DFT results

1. pilsenite (Bi4Te3) [R-3m]: DFT-LDA formation energy -0.16 eV/atom
2. perovskite YVO3 [No. 62]: PBEsol+DMFT at 600 K, paramagnetic largest instantaneous local moment along one axis by DMFT 2.13 μB, paramagnet's largest lasting local moment along one axis by DMFT 1.92 μB, gap of the paramagnet by DMFT 0.85 eV [lab value: band gap = 1.7 eV (perovskite, single crystal, RIXS at O K edge)]
3. TiV2O4 [C2/m]: hybrid DFT (HSE06) calculated band gap 1.34 eV
4. Y2IrO6 [P21/c]: DFT (r2SCAN) magnetic moment 0.00 μB/atom
5. YbSn [No. 123]: r2SCAN+rVV10 magnetic moment 0.00 μB/atom
6. TaWO5 [C2/c]: hybrid DFT (HSE06) calculated band gap 1.38 eV
7. Ni5B2 [No. 15]: DFT (r2SCAN) magnetic moment 0.00 μB/atom
8. Cs2VF5 [Pnma]: r2SCANh calculated least direct gap 2.68 eV, density 4.60 g/cm³, energy above competing phases 6 meV/atom
9. Sc3PtGe3 [C2/m]: DFT (r2SCAN) density 7.04 g/cm³, energy above competing phases 20 meV/atom, cohesive energy 5.18 eV/atom, states at Fermi level 0.42 per eV per atom
10. Al5O3N3 [No. 25]: diffusion Monte Carlo on cohesion (with LDA's fixed nodes, against r2SCAN) correction by diffusion Monte Carlo to the cohesive energy 0.00 eV per atom
11. Mg2Cr3TiS8(01-15) slab [No. 166]: DFT (r2SCAN) surface energy 0.81 J/m2
12. rock-salt LuSe: DFT (r2SCAN) density 9.51 g/cm³, energy above competing phases 48 meV/atom, cohesive energy 5.17 eV/atom, states at Fermi level 0.47 per eV per atom
13. defect chalcopyrite MgGa2Se4: r2SCAN+rVV10 shear modulus 22 GPa, Young's modulus 55 GPa
14. Ba2CaCu2HgO6 (Hg1212): DFT (r2SCAN) largest atomic moment 0.47 μB, magnetisation 0.00 T, lead of parallel spins over the best other order -43 meV per magnetic atom
15. Fe6Al2B(1 0 0) slab [No. 225]: DFT (r2SCAN) surface energy 2.02 J/m2
16. CaO2 [No. 139]: DFT (r2SCAN) density 3.33 g/cm³, energy above competing phases 80 meV/atom, cohesive energy 4.67 eV/atom [lab value: density = 3.23 g/cm³]